DFT results

Crystal & Space group & Case & Functional & Remark & Result & expt. \\
\hline
anatase-type ZrO2 & I41/amd & +1.5% biaxial strain in the (001) plane & GW (G0W0 from PBE) & - & calculated smallest direct gap 5.712 eV & unstrained ZrO2 (monoclinic, P21/c): smallest direct gap = 5.3 eV (electron energy loss spectroscopy) \\
Sn$_{2}$CGe & Pmn2$_{1}$, #31 & - & PET-MAD-S 1.6 (machine-learned potential) & without LO-TO splitting & highest zone-center phonon 558 cm⁻¹ & - \\
rhombohedral tetraboron carbide & - & - & MACE-MPA-0 (machine-learned potential) & - & formation energy -0.1 eV per atom & formation enthalpy = -0.147 eV/atom (298 K) \\
sodium monogermanide & Fd$\bar{3}$m, #227 & - & MS2 & doubtful: it includes the strain energy of another functional's geometry & formation energy 0.1 eV per atom & - \\
Ta2Nb3N5 & C2/m & at 8 GPa & r²SCAN & - & volume 11 Å³ per atom & - \\
Zn$_{3}$CdSeTe$_{3}$ & P3m1, #156 & - & r²SCAN & - & hole mass (harmonic mean over directions) 0.307 m_e; shear modulus (Hill average) 21.15 GPa; Young's modulus (Hill average) 55.42 GPa; elastic constant C11 76.50 GPa; elastic constant C12 35.91 GPa & - \\
WMoO$_{6}$ & P4mm, #99 & +1.5% axial strain in the [100] direction & revPBE & - & calculated smallest direct gap 0.257 eV & - \\
VTiO$_{4}$ & Cmmm, #65 & (100)-plane biaxial strain: -0.8% & GGA-PBEsol & - & density of states within about 0.2 eV of the Fermi level 0.448 states/eV per atom; spin polarisation near the Fermi level 96.09 %; largest spin moment on one atom 0.727 μB; energy relative to the unstrained cell 2.536 meV/atom; mean in-plane stress, positive in tension -5.030 GPa & - \\
α-trigermanium tetranitride & - & external pressure of 8 GPa & PBE+D3(BJ) & - & calculated band gap 2.8 eV & - \\
In$_{2}$NAs & R3m, #160 & - & r²SCAN & - & density of states within about 0.2 eV of the Fermi level 0.165 states/eV per atom; mean Fermi velocity 3.939 10⁵ m/s & - \\
SnHfSiO6 & P2 & +2% uniaxial strain along [010] & HSE06@PBE & - & calculated smallest direct gap 5.218 eV & - \\
Heusler GaMnCo$_{2}$ & - & - & r²SCAN & - & volume 11 Å³ per atom & - \\
MoWTe$_{4}$ & - & two-dimensional crystal & HSE06@PBE & - & calculated smallest direct gap 1.649 eV & - \\
AlGaAs$_{2}$ & C222, #21 & (010)-plane biaxial strain: -1.5% & GFN1-xTB (tight binding) & - & energy relative to the unstrained cell 2.754 meV/atom; mean in-plane stress, positive in tension -1.319 GPa & - \\
ZnMgO$_{2}$ & P3m1, #156 & (0001)-plane biaxial strain: +3% & SevenNet-l3i5 (machine-learned potential) & - & energy relative to the unstrained cell 12.11 meV/atom; mean in-plane stress, positive in tension 4.888 GPa & - \\
YLa$_{5}$O$_{9}$ & R3, #146 & biaxially strained by +3.6% in the (0001) plane, cell otherwise fixed & HSE06@PBE & - & calculated band gap 5.4 eV & - \\
InSc$_{7}$N$_{8}$ & C2/m, #12 & (010)-plane biaxial strain: +1% & GGA-PBE & - & hole mass (harmonic mean over directions) 0.389 m_e; energy relative to the unstrained cell 3.130 meV/atom; mean in-plane stress, positive in tension 4.233 GPa & - \\
In2O3 & P-3m1 & - & GGA-PBE & - & bulk modulus 109 GPa & In2O3 (cubic bixbyite, Ia-3): bulk modulus = 192.7 GPa (single crystal) \\
beta-zinc diphosphide & P2$_{1}$/c, #14 & - & TASK & - & hole mass (harmonic mean over directions) 0.375 m_e & hole mass = 4.27 m_e (along a, exciton reflectivity and transmission spectra) \\
GeSi$_{3}$ & Pmn2$_{1}$, #31 & (001)-plane biaxial strain: -1.5% & MACE-MPA-0 (machine-learned potential) & - & energy relative to the unstrained cell 3.673 meV/atom; mean in-plane stress, positive in tension -1.875 GPa & - \\
Sc3GaN4 & P4/mmm & - & SevenNet-0 (machine-learned potential) & - & bulk modulus 226 GPa & - \\
Ge$_{2}$BiSb$_{3}$Te$_{8}$ & Pm, #6 & (001)-plane biaxial strain: -2% & rev-vdW-DF2 & - & longest distance from Ge to its first shell of neighbours 2.848 Å; strain normal to the (001) plane 2.332 % & - \\
delta′-Ti2N & I41/amd & +1.5% biaxial strain in the (001) plane & GGA-PBE & - & lattice constant a 4.211 Å; lattice constant c 8.792 Å; density 4.676 g/cm³; mean distance to the nearest neighbour 2.040 Å; shortest distance from Ti to its first shell of neighbours 2.040 Å; longest distance from Ti to its first shell of neighbours 2.111 Å & unstrained Ti2N (P42/mnm): density = 4.913 g/cm³ (X-ray density); unstrained Ti2N (δ', I41/amd): a = 4.144, c = 8.787 Å \\
In$_{4}$Ag$_{6}$AuNi & Cm, #8 & (010)-plane biaxial strain: -1% & r²SCAN & - & volume 18 Å³ per atom & - \\
ZnAl$_{5}$O$_{8}$ & F$\bar{4}$3m, #216 & lattice parameters set to Fe$_{5}$ZnO$_{8}$ values & vdW-DF-C09 & - & density of states within about 0.4 eV of the Fermi level 0.086 states/eV per atom & - \\
Zn$_{4}$S$_{3}$Te & Cm, #8 & (001)-plane biaxial strain: -1% & GGA-PBEsol & - & energy relative to the unstrained cell 1.668 meV/atom; mean in-plane stress, positive in tension -1.140 GPa & - \\
GeSSe & - & two-dimensional crystal, +1% in-plane biaxial strain & GGA-PBEsol & doubtful: it includes the strain energy of another functional's geometry & energy relative to the unstrained cell 8.793 meV/atom & - \\
zinc metasilicate & C2/m, #12 & -2.25% axial strain in the [010] direction & PET-OMat-S (machine-learned potential) & - & volume 10 Å³ per atom & unstrained ZnSiO3 (C2/c): volume = 11.05 Å³/atom (diffraction) \\
GeSiO$_{4}$ & P2$_{1}$/c, #14 & (010)-plane biaxial strain: +1.2% & GGA-PBE & - & hole mass (harmonic mean over directions) 1.376 m_e; energy relative to the unstrained cell 3.558 meV/atom; mean in-plane stress, positive in tension 5.440 GPa & - \\
Al$_{3}$GaO$_{6}$ & R3, #146 & (0001)-plane biaxial strain: +0.75% & MACE-MPA-0 (machine-learned potential) & - & volume 9 Å³ per atom & - \\
Au$_{2}$PdPt & P2/m, #10 & -1.5% axial strain in the [100] direction & GGA-PBEsol & - & longest distance from Pd to its first shell of neighbours 2.837 Å; mean transverse strain 0.553 % & - \\
Zn$_{4}$HgS$_{3}$Se$_{2}$ & R3m, #160 & - & Stillinger-Weber (force field) & without LO-TO splitting & highest zone-center phonon 456 cm⁻¹ & - \\